When Zn2InAlO5 (space group P63/mmc) is calculated with HSE06@PBE, the computed band gap is 3.5 eV.

When GeSiC2 (space group R3m) is calculated with DFT (LDA), the computed band gap is 1.2 eV.

We ran DFT (PBEsol) on cubic perovskite ZrBaO3 ((001) biaxial strain, ε = +1.5%) and found that its computed band gap is 3.0 eV. When unstrained ZrBaO3 (cubic perovskite, Pm-3m) is measured, the band gap is 5.3 eV.

We ran GW (G0W0 from PBE) on cubic perovskite SnSrO3 and found that its computed band gap is 2.5 eV. When SnSrO3 (Pnma) is measured, the band gap is 3.9 eV (powder, 295 K, UV-Vis-NIR reflectance).

When cubic antiperovskite PdCu3N (+3% biaxial strain in (110), no Poisson relaxation) is calculated with WC, the computed band gap is 0.0 eV.

When Sn2TiS6 (space group P-3m1, no. 164) is calculated with optB88-vdW, the computed band gap is 0.4 eV.

When In2ZnO4 (space group Pnma, no. 62) is calculated with DFT (PBE), the computed band gap is 0.8 eV.

We ran DFT (r2SCAN) on HfTiSi2O8 (space group Pmmm) and found that its computed band gap is 2.0 eV.

When RuFe3Si4 (space group R3) is calculated with GW (G0W0 from PBE) (remark: doubtful: the step to a band edge, which was taken from another method's bands, may not hold here), the computed band gap is 0.2 eV.

We ran hybrid DFT (HSE06) on a nanosheet of SnZnI4 and found that its computed band gap is 2.4 eV.

We ran GFN1-xTB (tight binding) on lonsdaleite (C) and found that its computed band gap is 5.7 eV. As measured, C (diamond, Fd-3m) has a band gap of 5.5 eV (298 K).

We ran HSE06@PBE on ordered In0.5Ga0.5S0.5Se0.5 (space group P3m1, no. 156) and found that its computed band gap is 1.4 eV.

When MoSnS2Se2 (space group P3m1, no. 156) ((0001) biaxial strain, ε = -0.8%) is calculated with r2SCAN+rVV10, the computed band gap is 0.0 eV.

When GaScO3 (space group R3c, no. 161) is calculated with DFT (PBEsol), the computed band gap is 3.9 eV.

When ordered AlSe0.5S0.5 (space group P-6m2, no. 187) ((0001) biaxial strain, ε = -2.25%) is calculated with DFT (LDA), the computed band gap is 1.3 eV.

We ran PBE+D4 on AgHF2 (space group R-3m, no. 166) and found that its computed band gap is 1.6 eV.

We ran TASK on Lu4Ti3O12 (space group R-3) (at 16 GPa) and found that its computed band gap is 3.6 eV.

When Ge2In2STe4 (space group Cm, no. 8) (at a pressure of 8 GPa) is calculated with r2SCAN+rVV10, the computed band gap is 0.0 eV.

We ran PBE0@PBE on TlSbO3 (space group R-3, no. 148) and found that its computed band gap is 4.1 eV.

We ran HSE06@PBE on SnMgO2 (space group P4/nmm, no. 129) and found that its computed band gap is 2.1 eV.

We ran hybrid DFT (HSE06) on ordered Sn0.5Ge1.5SiN4 (space group Pm, no. 6) and found that its computed band gap is 3.4 eV.

When NbTiGe2 (space group Cmmm, no. 65) (at a pressure of 10 GPa) is calculated with DFT (PBE), the computed band gap is 0.0 eV.

We ran hybrid DFT (HSE06) on GeBi2Te4 (space group R-3m, no. 166) and found that its computed band gap is 0.9 eV. In the lab, it shows a band gap of 0.23 eV.

When GeSiO4 (space group P63) (at 3 GPa) is calculated with PBE0@PBE, the computed band gap is 7.0 eV.

We ran DFT (PBEsol) on fcc Pt (at a pressure of 4.5 GPa) and found that its computed band gap is 0.0 eV. Experiment gives Pt (Fm-3m) at ambient pressure a band gap of 0 eV (a metal, no gap).

When double perovskite Cs2AgAsCl6 (space group Fm-3m) is calculated with WC, the computed band gap is 1.2 eV.

When ferroelectric NaNO2 (under +1.5% shear between [001] and [100]) is calculated with HSE06@PBE, the computed band gap is 4.4 eV. In the lab, unstrained NaNO2 (Imm2) shows an optical gap of 3.14 eV (293 K).

When GaIn2ScO6 (space group R3, no. 146) ((0001) biaxial strain, ε = +1%) is calculated with DFT (r2SCAN), the computed band gap is 2.6 eV.

When HgZnSiTe4 (space group I-4) is calculated with hybrid DFT (HSE06), the computed band gap is 1.8 eV.

When PdPbS2 (space group Imma, no. 74) (at a pressure of 8 GPa) is calculated with PW91, the computed band gap is 0.0 eV.

We ran PW91 on ZnB4Sn (space group Pmmm, no. 47) (at a pressure of 8 GPa) and found that its computed band gap is 0.0 eV.

We ran HSE06@PBE on CuAu-ordered In0.5Ga0.5P (space group P-4m2, no. 115) ((001) biaxial strain, ε = +2%) and found that its computed band gap is 1.3 eV. Experimentally, unstrained In0.5Ga0.5P (phase not stated) has a band gap of 1.8 eV.